First-principles data

NiFe (space group C2/m), (100) surface, 8.3 Å film by PBE → N(E) within ~0.2 eV of E$_F$ 1.030 states/eV per atom, spin polarization around the Fermi energy -67.98 %, maximum site-projected spin moment 2.803 μ_B
K$_2$Zn$_6$O$_7$ (space group P4$_2$/mnm, No. 136), (100)-oriented surface, thickness t = 10.8 Å by PBEsol+D3 → E$_{vac}$ − E$_{CBM}$ 3.94 eV
SrSnMoO$_6$ (space group P312, No. 149), (11$\bar{2}$0)-oriented surface, thickness t = 10.7 Å by PBE → VBM depth below vacuum 6.89 eV
NaCl-type PaN, neutral N monovacancy ($\mathrm{V_{N}}$), Pa-rich case, periodic cell with 32 atoms by PET-OMat-S (machine-learned potential) → formation enthalpy 1.08 eV
Mg3STe2 (space group P-3m1), (11-20) surface, 10.0 Å film by r2SCAN+D3(BJ) → E$_{vac}$ − E$_{CBM}$ 3.83 eV
PbCl$_2$ (space group Fm$\bar{3}$m, No. 225), (110)-oriented surface, thickness t = 4.9 Å by HSE06 → VBM depth below vacuum 7.54 eV
Sn4HfGe3N8 (space group Pm) by LDA → harmonic average of the effective mass of holes over crystal directions 0.503 m_0, alloy formation enthalpy from the Ima2 parent compounds SnGeN$_2$ and SnHfN$_2$ 2.099 meV/atom
wurtzite CdSe (space group P63mc), (10-10) surface, 14.9 Å film by PBEsol → VBM depth below vacuum 5.68 eV [measured: CdSe (P63mc): ionisation energy 6.62 eV (photoemission)]
wurtzite CdS (space group P6$_3$mc, No. 186), (10$\bar{1}$0)-oriented surface, thickness t = 7.3 Å by PBE → VBM depth below vacuum 5.96 eV [measured: CdS (P63mc): ionisation energy 7.26 eV (photoemission)]
PaSb$_2$, (100)-cut slab, ≈9 Å thick, Sb → Pb substitution at the outermost Sb sites by r2SCAN (remark: doubtful) → total magnetic moment per atom 0.36 μ_B/atom
Sr$_2$RuNbO$_6$ (space group I4/m, No. 87), (100)-oriented surface, thickness t = 5.6 Å by PBEsol → total magnetic moment per atom 0.10 μ_B/atom
MgLaGa (space group P-62m) by LAK (remark: doubtful: it includes the strain energy of another functional's geometry) → formation energy from the elements -0.55 eV atom⁻¹
Pd (space group Fm-3m) by WC → atomic volume 14.6 Å^3/atom [measured: volume 14.75 Å³/atom (diffraction)]
SnSi$_5$GeC$_5$ (space group Pm, No. 6) by SCAN → N(E) within ~0.4 eV of E$_F$ 0.071 states/eV per atom
ZrTiSi$_2$ (space group Pmn2$_1$, No. 31), (100)-oriented surface, thickness t = 5.6 Å by LDA (remark: doubtful: it includes the strain energy of another functional's geometry) → specific surface energy 2.16 J m⁻²
Mg$_8$SnSi$_2$Ge (space group I4/mmm, No. 139) by PBE → mass density 2.689 g cm⁻³, avg. NN distance r$_{NN}$ 2.791 Å, a-axis length 6.487 Å, c-axis lattice parameter 12.97 Å, average distance between Ge and its 8 nearest neighbours 2.783 Å, average distance between Sn and its 8 nearest neighbours 2.882 Å
Na4SbVAs4 (space group I222) by PBE → polycrystalline shear wave velocity 1.652 km s⁻¹, θ$_D$ from elastic constants 182.6 K
TiNb2N3 (space group Cmcm), (010) surface, 15.3 Å film by r2SCAN+SOC (remark: doubtful: it includes the strain energy of another functional's geometry) → specific surface energy 2.22 J m⁻²
TiS2 (space group P63/mmc), sheet, 2 layers by PBE+D3(BJ) → energy of cleavage 0.50 J m⁻²
Sn4Se3S5, sheet by RPBE+D3 (remark: doubtful) → VBM depth below vacuum 6.22 eV
MgScInC$_2$ (space group P$\bar{4}$m2, No. 115) by HSEsol → calculated band gap E$_g$ 1.71 eV
NbRu$_2$Al (space group Fm$\bar{3}$m, No. 225), neutral Ru on the Al site ($\mathrm{Ru_{Al}}$), 32-site supercell by PBE → N(E) within ~0.4 eV of E$_F$ 0.353 states/eV per atom
B20 CoGe (space group P213) by SevenNet-l3i5+D3(BJ) (machine-learned potential) → atomic volume 12.0 Å^3/atom
HfZr2N3 (space group P-3m1) by LDA → N(E) within ~0.4 eV of E$_F$ 0.309 states/eV per atom
TaNI (space group P3m1) by PBEsol → N(E) within ~0.4 eV of E$_F$ 0.490 states/eV per atom
MoTaS3Se (space group P3m1), I substituting for Se, 1 in 4 by PBE+D3(BJ) → a-axis length 3.267 Å, mean distance between the dopant and its 3 nearest neighbours 2.729 Å, ΔV$_{atom}$/V$_{atom}$ 0.368 %
CsCNO (space group Pnma, No. 62), (100)-oriented surface, thickness t = 3.9 Å by HSE06@PBE → calculated band gap E$_g$ 5.71 eV
YAlO$_3$ (space group R$\bar{3}$c, No. 167), (11$\bar{2}$0)-oriented surface, thickness t = 10.5 Å by WC → VBM depth below vacuum 6.47 eV
MgZnSe$_2$ (space group P3m1, No. 156) by PBEsol (remark: without LO-TO splitting) → highest phonon wavenumber at q = 0 (without LO–TO splitting) 292 1/cm
tetragonal BiOBr (space group P4/nmm, No. 129), neutral O self-interstitial ($\mathrm{O_{i}}$), 24-site supercell by r2SCAN+D3(BJ) → displacement d$_{max}$ of the most displaced host atom 0.778 Å
PbSnI$_4$ (space group P2/m, No. 10), isolated sheet, 1-layer by HSE06@PBE → calculated direct gap E$_g$,dir 3.231 eV
Hf2Au (space group I4/mmm), (001) surface, 11.7 Å film by PBE → work function φ 4.02 eV